Calculated properties

Within MACE-MPA-0+D3(BJ) (machine-learned potential), SiS2-type BeI2 is found to have an atomic volume of 32.1 Å³ per atom. When it is measured, the volume is 34.29 Å³/atom (diffraction).
β-Si3N4 (P63/m) was studied in PBE0@PBE, where its theoretical bandgap equals 6.49 eV. In the lab, Si3N4 (amorphous) shows a band gap of 5.0 eV (298 K).
Within PET-OMAD-S (machine-learned potential), cubic TiSrO3 (#221) (uniaxial strain ε = -2% along [001]) is found to have an atomic volume of 11.6 Å³ per atom. Experiment gives unstrained TiSrO3 (Pm-3m) a volume of 11.91 Å³/atom (diffraction).
Within PBE, an atomically thin sheet of ReTiS4 is found to have a work function of 5.81 eV.
Within LDA, WC-type NbN is found to have a formation energy of -1.58 eV/atom. When NbN (phase not stated) is measured, the formation enthalpy is -59 kcal/mol (298 K).
monoclinic ordered Al0.25Ga0.75P (#8) was studied in HSE06@PBE, where its theoretical minimum direct energy gap equals 2.313 eV.
Within HSE03, rhombohedral HfFe2PbO6 (#146) is found to have a theoretical bandgap of 2.50 eV.
Within optB86b-vdW, tetragonal Ga5CoHf (#123) (+1% (001) biaxial strain) is found to have an atomic volume of 16.0 Å³ per atom.
An atomically thin sheet of InTe was studied in LDA, where its average in-plane Young's modulus of the sheet equals 18.56 N/m.
rhombohedral Al2Cu5Ni (#166) (with the lattice vectors of AgCu5Al2) was studied in PBEsol, where its D(E) averaged from about 0.2 eV below to about 0.2 eV above E_F equals 0.348 states/eV per atom.
Pb3Se2Te (P-3m1) was studied in r2SCAN, where its atomic volume equals 31.2 Å³ per atom.
Bi2O2S (I4/mmm) was studied in PET-OMAD-S (machine-learned potential) (remark: doubtful: the cell is unstable against strain in DFT), where its VRH shear modulus G equals 16.75 GPa, its VRH-averaged elastic modulus E equals 47.32 GPa, its elastic modulus C11 equals 157.4 GPa, its elastic modulus C12 equals 80.28 GPa, its elastic modulus C13 equals 55.31 GPa and its elastic modulus C33 equals 125.7 GPa.
orthorhombic ZrHfPbBaO6 (#47) was studied in r2SCAN, where its atomic volume equals 14.5 Å³ per atom.
ZnAl2SiO6 (P-3m1) was studied in optB88-vdW, where its harmonic average of the effective mass of holes over crystal directions equals 1.406 m_e.
hexagonal ZrSiC2 (#186) was studied in GLLB-SC, where its electron band mass equals 0.57 m_e.
triclinic ordered ZrBr2.5Cl1.5 (#1) (-2.4% (010) biaxial strain) was studied in LDA (remark: doubtful), where its harmonic average of the effective mass of holes over crystal directions equals 1.185 m_e.